1. K2ThIBr5 (Cm): HSE06+D3(BJ) calculated band gap 5.02 eV
2. monoclinic Li$_2$MgTiSe$_4$ (P2/m, #10), using the Li$_2$MgZrSe$_4$ cell parameters: WC (remark: doubtful: the gap is so narrow that the bands may be crossed or inverted) calculated band gap 0.14 eV
3. orthorhombic ordered YSc$_{0.5}$In$_{0.5}$N$_2$ (Pmmm, #47): AK13 calculated band gap 1.38 eV
4. tetragonal MgBeGe$_2$P$_4$ (I$\bar{4}$, #82), +2% equibiaxial strain in (110): MS2 calculated band gap 1.46 eV
5. monoclinic SnPt$_2$S$_2$TeSe$_3$ (Cm, #8): HSE06+D3(BJ) (remark: doubtful: the gap is so narrow that the bands may be crossed or inverted) calculated band gap 0.08 eV
6. trigonal BaYZn$_2$Ge$_2$ (P$\bar{3}$m1, #164), using the BaCaZn$_2$Ge$_2$ cell parameters: DFT-HSE06 calculated band gap 0.00 eV
7. tetragonal NaBaAgPbSe$_4$ (I$\bar{4}$, #82): HISS calculated band gap 1.58 eV
8. rhombohedral ordered Cd$_{0.2}$Zn$_{0.8}$Se$_{0.8}$Te$_{0.2}$ (R3m, #160), 1.5 GPa: r²SCANh+SOC calculated band gap 0.51 eV
9. AlB2PAs2 (Imm2), -1% uniaxial strain along [010]: GW (G₀W₀@PBE) calculated band gap 1.22 eV
10. hexagonal YHBr$_2$ (P6$_3$/mmc, #194): evGW0@PBEsol calculated band gap 5.52 eV
11. rhombohedral ordered Sn$_{0.5}$Ge$_{0.5}$S$_{0.25}$Se$_{0.75}$ (R3m, #160): DFT-r2SCAN calculated band gap 0.27 eV
12. WSSe (P-6m2): HSE06+D3 calculated band gap 1.30 eV; vs measured: WSSe (P3m1): optical gap 1.89 eV (film, 1 layer, 4 K, reflectance contrast and photoluminescence)